Calculated properties

| Compound | Space group | Method | Volume [Å³ per atom] | measured |
|---|---|---|---|---|
| intermetallic ScNi5 | P6/mmm | DFT (r2SCAN) | 12.5 | volume = 12.34 Å³/atom (diffraction) |
| ZnBeTe2 | P-4m2 | DFT (r2SCAN) | 25.5 | - |